Calculated properties

LDA run on SnSi2CGe2 [P3m1] finished: bulk modulus K = 98 GPa
GGA-PBEsol run on Cd₂HgZn₂S₅ [R3m] finished: average volume per atom = 22.5 Å³/atom
GGA-PBEsol run on FeGa [Pm3̄m], (110) surface plane, d_slab = 6.1 Å finished: calculated VBM–CBM gap = 0.00 eV
HSE06@PBE run on wurtzite zinc telluride [P6₃mc], (112̄0) surface plane, d_slab = 6.4 Å finished: calculated VBM–CBM gap = 2.70 eV; vs expt.: ZnTe (P63mc): optical gap 3.13 eV (nanostructure, 1.5 nm, (11-20) face, UV-Vis absorption)
LDA run on AlB2-type TiB2 [P6/mmm], (11-20) surface, 9.1 Å film finished: electronic density of states near the Fermi level (within about 0.2 eV) = 0.461 states/eV per atom
GGA-PBE run on CrB-type ZrNi, (010) surface plane, d_slab = 10.0 Å finished: WF = 3.61 eV
GGA-PBE run on GaAl4P5 [I-4m2] finished: elastic modulus C13 = 59.48 GPa, elastic modulus C33 = 124.8 GPa, elastic modulus C44 = 61.34 GPa, polycrystalline Poisson's ratio ν (Hill average) = 0.254, empirically predicted hardness HV = 7.234 GPa, longitudinal sound velocity vl (polycrystalline) = 7.412 km/s
r²SCAN run on HgP4 [P21/c], (010) surface, 13.0 Å film finished: surface energy γ = 0.73 J/m2
vdW-DF2 run on LiAg3H4F8 [R-3m] finished: formation energy per atom = -1.74 eV per atom
GGA-PBEsol run on h-TiAl₂, (010) surface plane, d_slab = 18.2 Å finished: WF = 4.29 eV
r²SCAN+rVV10 run on RbKAl₂F₈ [Cmmm], neutral vacancy on the F sublattice (V_F) (site 3 of 3), pure-element reservoirs, 24-atom supercell (remark: doubtful: it includes the strain energy of another functional's geometry) finished: energy of formation = 7.26 eV
LAK run on germanium diselenide [I4̄2d], (110) surface plane, d_slab = 15.0 Å finished: ionization potential (IP) = 6.45 eV
GGA-PBEsol run on Cs3Sn2PbBr9 [P-3m1] finished: me* = 0.12 m₀
GGA-PBEsol run on ordered In₀.₄Ga₀.₆As [Cm], (010) surface plane, d_slab = 8.2 Å finished: ionization potential (IP) = 4.95 eV
r²SCAN+D4 run on AsPS3 [P21/c], sheet, 1 layer finished: ionization potential (IP) = 6.06 eV
r²SCAN+rVV10 run on W₄S₃Se₂Te₃ [Pm], substitutional Sb impurity at the W site (Sb_W) (next to 4 S, 2 Te and 2 W), 25% Sb substitution finished: calculated occupied-unoccupied gap = 0.000 eV
PET-OMat-S (machine-learned potential) run on LiRhAl₂ [Fm3̄m], substitutional Cd impurity at the Al site (Cd_Al), 1 in every 16 substituted finished: energy of substitution = 1.13 eV
CHGNet 0.3.0 (machine-learned potential) run on IrCoAl2 [P4/mmm] finished: average volume per atom = 12.7 Å³/atom
LDA run on YSc₄N₅ [C2/m], (100) surface plane, d_slab = 18.8 Å finished: ionization potential (IP) = 3.84 eV
PBE+D3(BJ) run on ordered ZrS₁.₅Te₀.₅ [P3m1], substitutional P impurity at the S site (P_S) (site 1 of 3), doped with 16.7% phosphorus, biaxially strained by +3% in the ordered crystal's own (0001) plane finished: electronic density of states near the Fermi level (within about 0.4 eV) = 0.524 states/eV per atom
r²SCAN+rVV10 run on SnGe₂ [P3̄m1], substitutional P impurity at the Ge site (P_Ge) (next to 4 Ge), 1 in every 16 substituted finished: electronic density of states near the Fermi level (within about 0.4 eV) = 0.123 states/eV per atom
GGA-PBE run on CaPd₂P₂ [I4/mmm], (100) surface plane, d_slab = 6.2 Å finished: WF = 3.81 eV
HSE run on In2SeS [P-3m1] finished: calculated min. direct gap = 1.402 eV
LDA run on Fe₂AsI [P4mm] finished: electronic density of states near the Fermi level (within about 0.2 eV) = 0.524 states/eV per atom, average vF = 3.516 10⁵ m/s, spin polarization near the Fermi level = 4.34 %, maximum local spin moment = 2.455 μB
GGA-PBEsol run on CoPdNi [P3m1] finished: electronic density of states near the Fermi level (within about 0.2 eV) = 1.197 states/eV per atom, average vF = 3.066 10⁵ m/s, spin polarization near the Fermi level = -71.36 %, Hill shear modulus = 95.62 GPa, E_Hill = 250.1 GPa, elastic modulus C11 = 372.3 GPa
LDA run on Fe3Ge2 [P-6m2], (11-20) surface, 3.9 Å film finished: electronic density of states near the Fermi level (within about 0.2 eV) = 1.059 states/eV per atom, spin polarization near the Fermi level = -45.24 %, maximum local spin moment = 2.361 μB
LDA run on D019 Mg₃Sn, (0001) surface plane, d_slab = 7.7 Å finished: electronic density of states near the Fermi level (within about 0.2 eV) = 0.587 states/eV per atom
LDA run on WAsBr, substitutional P impurity at the As site (P_As) in a sheet, biaxially strained in plane by +2%, doped at 1 in 12 (remark: doubtful) finished: electron affinity = 5.36 eV
vdW-DF-C09 run on CoAuAgGa [P4mm], (110) surface, 6.1 Å film finished: WF = 4.63 eV
LDA run on ordered In₀.₁₂₅Ga₀.₈₇₅N [P3m1] finished: length of lattice vector a = 3.194 Å, unit cell dimension c = 20.94 Å
GGA-PBE run on Cd₃Hg₂S₄Se [Cm], neutral Se on the S site (Se_S) (site 3 of 4), 30 atoms/cell finished: mean outward NN displacement Δr around the defect = 0.086 Å, maximum atomic displacement in the host lattice = 0.121 Å
r²SCAN run on RuRhAgAl [F4̄3m], neutral Al on the Ru site (Al_Ru), 32 atoms/cell finished: mean outward NN displacement Δr around the defect = 0.029 Å, maximum atomic displacement in the host lattice = 0.147 Å